DFT results

Mg2HgZnTe4 [P3m1] by PET-MAD-S 1.6 (machine-learned potential) → volume 32.9 Å3/atom
Sr2CdAs2 [Cmc21] by GGA-PBEsol → volume 28.0 Å3/atom [experiment: volume 28.52 Å³/atom (150 K, diffraction)]
Sc8Se3S3 [C2/m] by r²SCAN → volume 20.7 Å3/atom
Mg1 Sc5 Se6 [C2/m] by r²SCAN → volume 20.4 Å3/atom
Sc2SiO5 [I41/amd] by rigid-ion Morse (force field) → volume 12.3 Å3/atom
BaMgInGa3 [P3m1] by MACE-MPA-0 (machine-learned potential) → volume 25.2 Å3/atom
Ru1 Se1 Te1 Zr6 [P-6] by rMS-RPBEl → volume 20.7 Å3/atom
Cu2 In2 S3 Se3 Sr2 [Cm] by PET-OMat-S (machine-learned potential) → volume 22.8 Å3/atom
tetragonal LaVO4 [I41/amd] by r²SCAN → volume 15.2 Å3/atom [experiment: LaVO4 (P21/c): volume 13.90 Å³/atom (293 K, diffraction)]
Nb2ZnAl3 [P63/mmc] by r²SCAN+SOC → volume 15.4 Å3/atom
Co4 Ni2 Pd1 [Cm] by GGA-PBEsol → volume 11.1 Å3/atom
GaAlBi2 [R3m] by PET-MAD-S 1.6 (machine-learned potential) → volume 32.3 Å3/atom